orthorhombic WMoSi4 [No. 65], +3% biaxial strain in (100), no Poisson relaxation by PBE (remark: doubtful) -> density of states N(E) averaged over approximately E_F ± 0.2 eV 0.101 states/eV per atom
trigonal La3Mn5HfO14 [No. 150] by PBE+U -> maximum spin magnetic moment on a single atom 4.250 μ_B
2H-AgGaO2 [P63/mmc] by PBE -> unit cell dimension a 3.039 Å, c-axis lattice parameter 12.52 Å, density 6.951 g cm⁻³, average nearest-neighbor distance 2.049 Å
YSc3InN5 [R3m] by PBE -> static dielectric constant 60.3
monoclinic Ta6CAsN4 [No. 6], under uniaxial strain of +3% in the [100] direction by PBE -> density of states N(E) averaged over approximately E_F ± 0.4 eV 0.211 states/eV per atom, strain energy E_s 8.604 meV/atom, uniaxial tensile stress (negative in compression) 6.964 GPa
tetragonal SbFeO3 [No. 99] by PET-OMat-S (machine-learned potential) (remark: not the ground state) -> cell volume per atom 13.5 Å³/atom
PbSnCl4, free-standing 2D crystal, in the PbSnBr4 lattice by PBEsol -> ionization potential (IP) 6.86 eV
L12 Fe3Ni [No. 221] by PBEsol -> Debye temperature (elastic) 503.7 K
trigonal CdHgSe2 [No. 156] by PBE+D3 -> minimum optical phonon frequency ω_min at the Γ point (imaginary modes negative) 17.27 cm-1
trigonal Sn2Si4C5Ge [No. 156], biaxial ε_∥ = +1%, (0001) plane by r2SCAN -> density of states N(E) averaged over approximately E_F ± 0.4 eV 0.151 states/eV per atom
M-YTaO4 [No. 15] by PET-OMAD-S (machine-learned potential) -> compression modulus 159 GPa
tetragonal In2GaAs3 [No. 119] by r2SCAN (remark: doubtful: it includes the strain energy of another functional's geometry) -> E_form -0.40 eV atom⁻¹
Lu2Bi2AsCl [P3m1], at 2 GPa by r2SCAN+D3(BJ) -> cell volume per atom 26.7 Å³/atom
rhombohedral InAlO3 [No. 146] by PBEsol -> cell volume per atom 10.9 Å³/atom
delta-NbN, under 4 GPa pressure by PBE -> density of states N(E) averaged over approximately E_F ± 0.2 eV 0.454 states/eV per atom, mean magnitude of the group velocity on the Fermi surface 8.510 10⁵ m/s
trigonal Ga2BSb3 [No. 156] by PBEsol -> E_form 0.18 eV atom⁻¹
hexagonal Sc2InGaS6 [No. 187] by PBE (remark: doubtful: it includes the strain energy of another functional's geometry) -> E_form -1.11 eV atom⁻¹
triclinic La4LuSc3O12 [No. 2], +2% strain along the [001] axis, no transverse cell relaxation by r2SCAN (remark: doubtful) -> harmonic average of the effective mass of holes over crystal directions 1.144 m_e
open-framework Si (Si24) by SCC-DFTB (tight binding) -> calculated smallest direct gap 1.543 eV; vs lab value: smallest direct gap 1.51 eV (single crystal, optical absorption)
tetragonal InNaO [No. 123], biaxial ε_∥ = +1.2%, (001) plane by PBEsol -> ε_⊥ (normal to the (001) plane) -0.235 %
trigonal InAl2Sb3 [No. 156], under uniaxial strain of +1.5% in the [1-100] direction by PBEsol -> minimum optical phonon frequency ω_min at the Γ point (imaginary modes negative) 33.16 cm-1
tetragonal Ge2STe [No. 123] by PBE -> density 5.288 g cm⁻³, average nearest-neighbor distance 2.882 Å, unit cell dimension a 4.075 Å, c-axis lattice parameter 5.765 Å, average of the 6 shortest interatomic distances from the Ge site 2.882 Å
orthorhombic V2Al5Ge5 [No. 63] by PBE -> unit cell dimension a 5.416 Å, lattice constant b 13.01 Å, c-axis lattice parameter 11.40 Å; vs lab value: a = 5.407, b = 12.978, c = 11.362 Å (293 K, diffraction, on the paper's own axes)
CuAu-ordered InGaSb2, under uniaxial strain of -1.6% in the [100] direction by PET-OMat-S (machine-learned potential) (remark: without LO-TO splitting) -> maximum zone-center phonon frequency (no LO-TO splitting) 194 cm-1